DFT results

GGA-PBE predicts that a 2D slab of ordered GeS1.5Se0.5 has a calculated smallest direct gap of 0.342 eV.

HSE06@PBE predicts that ordered Mg0.5Hg0.5S (No. 160) (under biaxial strain of +3% in the (0001) plane) has a calculated smallest direct gap of 1.544 eV.

GGA-PBEsol predicts that Sc2BiO4I (P4/mmm) has a calculated smallest direct gap of 2.242 eV.

PBE+U gives IGZO (InGaZnO4) (No. 160) (under biaxial strain of +2% in the (0001) plane) a calculated smallest direct gap of 1.628 eV. Experiment gives unstrained InGaZnO4 (R-3m) a band gap of 3.27 eV (powder, optical gap).

PBE0@PBE gives ordered Mg0.5Cd0.5S (No. 166) (ε_biax = +1.5% in the (0001) plane, all other strains zero) a calculated smallest direct gap of 3.115 eV.

WC gives Cd3F2Br2Cl2 (No. 69) (+1% [001] uniaxial strain) a calculated smallest direct gap of 1.980 eV.

GGA-PBE predicts that RbMg4ScAs4 (No. 10) (under biaxial strain of +3% in the (001) plane) has a calculated smallest direct gap of 0.485 eV.

HSE06@PBE predicts that mercuric fluoride (HgF2) (No. 136) has a calculated smallest direct gap of 3.217 eV.

HSEsol predicts that SrAl2TiO6 (No. 121) has a calculated smallest direct gap of 3.107 eV.

DFT-LDA gives cuprite (cuprous oxide) (+1% [110] uniaxial strain) a calculated smallest direct gap of 0.566 eV. Experiment gives unstrained Cu2O (Pn-3m) a band gap of 2.0 eV (bulk).

DFT-LDA predicts that AgLiTaNbO6 (No. 146) (constrained to the NaLiTaNbO6 lattice) has a calculated smallest direct gap of 1.957 eV.

r2SCAN meta-GGA gives LiAlS2 (P3m1) (-1.5% biaxial strain in the (0001) plane) a calculated smallest direct gap of 2.264 eV.

HSE06@PBE predicts that BaSrPdO3 (No. 44) (external pressure of 12 GPa) has a calculated smallest direct gap of 2.584 eV.

GLLB-SC gives ordered Si0.5Ge0.5O2 (No. 65) a calculated smallest direct gap of 5.371 eV.

HSE06 hybrid DFT predicts that ordered Cd0.5Zn0.5O (No. 156) (under biaxial strain of -0.75% in the (0001) plane) has a calculated smallest direct gap of 1.450 eV.

HSEsol predicts that YAlTaNbO8 (P2) has a calculated smallest direct gap of 5.000 eV.

HSE06@PBE gives CdHgZnTe3 (No. 8) a calculated smallest direct gap of 0.999 eV.

GGA-PBEsol gives rock salt lithium chloride (-0.8% [001] uniaxial strain) a calculated smallest direct gap of 6.387 eV. Experimentally, unstrained LiCl (NaCl structure, Fm-3m) has a band gap of 9.5 eV (approximate value).

HSE06@PBE gives TaNbO5 (No. 31) (ε_biax = +1.5% in the (010) plane, all other strains zero) a calculated smallest direct gap of 4.586 eV.

DFT-LDA gives orthorhombic germanium telluride a calculated smallest direct gap of 0.484 eV.

PBE+D3(BJ) gives SnSi2O6 (No. 21) a calculated smallest direct gap of 3.190 eV.

GW (G₀W₀@PBE) gives ordered MoSe1.5Te0.5 (No. 156) (under biaxial strain of -0.8% in the (0001) plane) a calculated smallest direct gap of 1.538 eV. In the lab, MoSe1.5Te0.5 (alloy, P63/mmc) shows an optical gap of 1.42 eV (1 layer, photoluminescence peak).

DFT-LDA gives titanium dioxide-II a calculated smallest direct gap of 2.694 eV. Experimentally, TiO2 (anatase, I41/amd) has a smallest direct gap of 3.98 eV (experiment quoted from earlier work).

HSE06 hybrid DFT gives defect chalcopyrite HgAl2Te4 a calculated smallest direct gap of 2.093 eV.